Benchmark for ScMnGe (P-62m)

Lattice constant c
- calculated, r2SCAN meta-GGA: 3.881 Å
- calculated, GGA-PBEsol: 3.857 Å
- lab: 3.946 Å

Lattice constant a
- calculated, r2SCAN meta-GGA: 6.844 Å
- calculated, GGA-PBEsol: 6.516 Å
- lab: 6.677 Å